DFT results

Formula; Space group; Case; Theory; Average volume per atom [Å³/atom]; observed
tetragonal KBiZr2O6 (potassium bismuth zirconium oxide); I-42m; under 4.5 GPa; SevenNet-l3i5 (machine-learned potential); 13.8; -
cubic NiFe intermetallic; Pm-3m; -; LAK; 12.1; NiFe (P4/mmm): volume 11.49 Å³/atom (diffraction)
KLaFeTaO6; F-43m; -; r²SCAN; 12.5; -
orthorhombic VIrSi2 (vanadium iridium silicide); Pmc2_1; -; PET-MAD-S 1.6 (machine-learned potential); 13.3; -
Sc2AlGaN4; Pmmm; -; PET-OMat-S (machine-learned potential); 10.5; -
orthorhombic PtPdSi2 (platinum palladium silicide); Pmn2_1; -; MACE-MPA-0 (machine-learned potential); 15.0; -
Au2O3; Fdd2; at 2 GPa; PET-OMat-S (machine-learned potential); 13.5; Au2O3 (Fdd2) at ambient pressure: volume 12.95 Å³/atom (diffraction)
orthorhombic Si2N2O; Cmc2_1; -; GGA-PBE; 12.2; volume 11.81 Å³/atom (diffraction)
monoclinic PdNi3GeSi3; Pm; -; GGA-PBEsol; 12.9; -
tetragonal CaPbSn2O6 (calcium lead tin oxide); P4mm; -; GGA-PBEsol; 13.5; -
vacancy-ordered double perovskite Cs2TeCl6; Fm-3m; under biaxial strain of -1% in the (001) plane; GGA-PBEsol; 31.1; unstrained Cs2TeCl6 (Fm-3m): volume 31.65 Å³/atom (diffraction)
trigonal CSi2; P3m1; -; r²SCAN; 12.8; -
rhombohedral MgNi3O4 (magnesium nickel oxide); R-3m; under biaxial strain of +1.2% in the (11-20) plane; GGA-PBEsol; 9.0; -
orthorhombic Zn4Se2TeS; Amm2; -; GGA-PBEsol; 22.9; -
monoclinic Co4B3 (cobalt boride); C2/c; under biaxial strain of -1.5% in the (100) plane; MACE-MPA-0 (machine-learned potential); 8.1; -
trigonal YScAl2O6 (yttrium scandium aluminum oxide); P-3m1; under biaxial strain of +1.2% in the (10-10) plane; CHGNet 0.3.0 (machine-learned potential); 11.4; -
tetragonal ZrTi2MoN4 (zirconium titanium molybdenum nitride); P4/mmm; -; MACE-MPA-0 (machine-learned potential); 10.6; -
cubic Mg3CTe; Pm-3m; -; LDA; 17.2; -
monoclinic GaAlO3 (gallium aluminum oxide); Cm; under biaxial strain of -0.8% in the (001) plane; GGA-PBE; 10.2; -
orthorhombic NiAs (nickel arsenide); Cmc2_1; -; GGA-PBEsol; 13.9; volume 14.27 Å³/atom (diffraction)
CaCoO3; Pm-3m; -; MACE-MPA-0 (machine-learned potential); 10.9; -
cubic LaAlO3; Pm-3m; -; GGA-PBE; 11.1; volume 11.11 Å³/atom (diffraction)
orthorhombic SnWO5 (tin tungsten oxide); Pmn2_1; under 6 GPa; GGA-PBEsol; 13.6; -
rhombohedral ZnSiAs2; R3m; -; GGA-PBE; 22.5; -